Calculations on nickel trihydroxide (P1) with r²SCAN+U+rVV10 yield an enthalpy of formation of -1.0 eV atom⁻¹. In the lab, Ni(OH)3 (phase not stated) shows a formation enthalpy of -162.1 kcal/mol (298 K).
With r2SCAN, we obtain for silicon carbide (Cmc2₁) an enthalpy of formation of -0.2 eV atom⁻¹. When SiC (cubic, beta, F-43m) is measured, the formation enthalpy is -65.3 kJ/mol, or -0.338 eV/atom (298.15 K).
Calculations on cesium trichlorocuprate(II) (Pbcn) with r2SCAN yield an enthalpy of formation of -1.4 eV atom⁻¹.
With r²SCAN+rVV10, we obtain for LaYSeS₂ (Cmc2₁) an enthalpy of formation of -2.4 eV atom⁻¹.
With r2SCAN, we obtain for BiO2 (P2/c) an enthalpy of formation of -1.1 eV atom⁻¹.
Calculations on TaVW₄Ga₂ (P-4m2) with r2SCAN yield an enthalpy of formation of -0.1 eV atom⁻¹.
With r2SCAN, we obtain for zinc sulphide (I-43d) an enthalpy of formation of -0.8 eV atom⁻¹. Experimentally, ZnS (F-43m) has a formation enthalpy of -206.1 kJ/mol.
Calculations on Hg₂NiWO₆ (P312) with r²SCAN+U yield an enthalpy of formation of -1.1 eV atom⁻¹.
Calculations on La2NiCrO6 (P63/mmc) with r²SCAN+rVV10 yield an enthalpy of formation of -2.5 eV atom⁻¹.
With r2SCAN, we obtain for Ba₂ThHfO₆ (R-3) an enthalpy of formation of -3.6 eV atom⁻¹.
Calculations on Na₂BaSn (P6₃/mmc) with r²SCAN+rVV10 yield an enthalpy of formation of -0.3 eV atom⁻¹.
Calculations on InCrBr3 (C2/c) with r²SCAN+rVV10 yield an enthalpy of formation of -0.9 eV atom⁻¹.
With r2SCAN, we obtain for YMgB4 (Cmmm) an enthalpy of formation of -0.5 eV atom⁻¹.
With r²SCANh, we obtain for InAlP₂ (P-4m2) an enthalpy of formation of -0.6 eV atom⁻¹.
With r2SCAN, we obtain for hafnia (I4/mmm) an enthalpy of formation of -3.6 eV atom⁻¹. When HfO2 (phase not stated) is measured, the formation enthalpy is -1147.7 kJ/mol.
With r²SCAN+D4, we obtain for LiCd2Te2F13 (C2) an enthalpy of formation of -2.4 eV atom⁻¹.
Calculations on Rb2CuCoF6 (Cmmm) with r²SCAN+U yield an enthalpy of formation of -2.5 eV atom⁻¹.
Calculations on MnFePt2 (Pmmm) with r2SCAN yield an enthalpy of formation of -0.5 eV atom⁻¹.
With r2SCAN, we obtain for Sc₃Rh₄Ge₄ (Immm) an enthalpy of formation of -0.9 eV atom⁻¹.
With r2SCAN, we obtain for RbBaGdH₆ (P-3) an enthalpy of formation of -0.4 eV atom⁻¹.
With r²SCAN+rVV10, we obtain for Nb₉Se (P4/m) an enthalpy of formation of -0.1 eV atom⁻¹.
Calculations on TiSbI₃Cl₄ (R-3) with r²SCAN+D4 yield an enthalpy of formation of -1.2 eV atom⁻¹.
Calculations on Ag₆W₄S₁₁ (P2₁/m) with r2SCAN yield an enthalpy of formation of -0.5 eV atom⁻¹.
With r2SCAN, we obtain for ThRhH₆ (P-6) an enthalpy of formation of -0.3 eV atom⁻¹.
With r2SCAN, we obtain for YFeCoSi₂ (P4/nmm) an enthalpy of formation of -0.7 eV atom⁻¹.
With PBEsol, we obtain for SrRh₂Sb₂ (P4/nmm) an enthalpy of formation of -0.7 eV atom⁻¹.
Calculations on Pd3Pb2S2 (Cmmm) with PBE yield an enthalpy of formation of -0.3 eV atom⁻¹.
Calculations on Ag₄CoO₄ (P4₂/nmc) with r2SCAN yield an enthalpy of formation of -0.3 eV atom⁻¹.
Calculations on LiMnVI6 (P312) with r²SCAN+U+rVV10 yield an enthalpy of formation of -0.8 eV atom⁻¹.
Calculations on Li₂AuB₂ (P-6m2) with r2SCAN yield an enthalpy of formation of -0.3 eV atom⁻¹.
Calculations on K₃Cu₃MnF₁₂ (P-1) with r2SCAN yield an enthalpy of formation of -2.5 eV atom⁻¹.
Calculations on R-phase nickel titanium (P-3) with r2SCAN yield an enthalpy of formation of -0.4 eV atom⁻¹. In experiments on TiNi (phase not stated), the formation enthalpy is -67 kJ/mol, or -0.347 eV/atom (298 K).